First-principles data

hybrid DFT (HSE06) gives Sn2Sb2Te2Se3 (space group #8) (remark: doubtful: the cell and its end members may not have kept one structure) a ΔE_mix vs. Cm Sn2Sb2Se5 and Cm Sn2Sb2Te5 of 25.32 meV/atom.

DFT (r2SCAN) gives ScPO3 (space group #160) an ω_max(Γ) of the simulation cell of 887.2 1/cm.

r²SCAN+D3(BJ) predicts that Ti3S4Se2 (space group P3m1) has a D_calc of 3.972 g/cm3, a mean nearest-neighbour (NN) spacing of 2.442 Å, a unit-cell edge length a of 3.441 Å, a lattice parameter c of 17.52 Å and a Ti-site bond length averaged over the 6 nearest neighbours of 2.459 Å.

hybrid DFT (HSE06) predicts that HgMg2S3 (space group #8) has a calculated energy band gap of 2.09 eV.

r²SCAN+SOC predicts that Zr5TaSi4 (space group #83) has an enthalpy of formation of -0.90 eV per atom.

DFT (r2SCAN) predicts that Sc2RuPd (space group Fm-3m) has an enthalpy of formation of -0.82 eV per atom.

PET-MAD-S 1.6 (machine-learned potential) gives Sc2CuPd (space group #225) (in the Sc2PtPd lattice) a lowest Γ-point phonon frequency excluding acoustic modes (imaginary reported as negative) of 70.73 1/cm.

DFT (PBEsol) gives TiTaNbIr (space group #216) an enthalpy of formation of -0.49 eV per atom.

DFT (PBEsol) gives InHgBi2P2 (space group Pm) (on the lattice of InHgBi2As2) a lowest Γ-point phonon frequency excluding acoustic modes (imaginary reported as negative) of 41.23 1/cm.

r²SCAN+SOC gives B19 TiAu (space group #51) (biaxial ε∥ = +0.5%, (001) plane) a largest atomic spin magnetic moment of 0.890 μ_B and a maximum magnitude of the site-projected orbital moment of 0.004 μ_B. In the lab, unstrained TiAu (orthorhombic Pmma) shows an ordered moment of 0.15 μB (for Ti, neutron diffraction).

TASK predicts that Cs3TaS2Se2 (space group #42) has a calculated energy band gap of 3.65 eV.

PET-OMAD-S (machine-learned potential) gives CuSi2P3 (space group #44) an enthalpy of formation of -0.24 eV per atom.

AM05 gives Mn6InGaC2 (space group #225) (-2% [001] uniaxial strain) a net spin moment of 1.37 μ_B/atom.

PET-OMat-S (machine-learned potential) predicts that CaNi2GaSi (space group #107) has a lowest Γ-point phonon frequency excluding acoustic modes (imaginary reported as negative) of 108.9 1/cm.

DFT (PBEsol) gives YNbGe (space group #129) (remark: doubtful: the average over energy may be far from the value at the Fermi level itself, and can even change the other way) a N(E) within ~0.2 eV of EF of 1.069 states/eV per atom.

DFT (PBEsol) predicts that NaGeSb (space group P3m1) has a lowest Γ-point phonon frequency excluding acoustic modes (imaginary reported as negative) of 82.49 1/cm.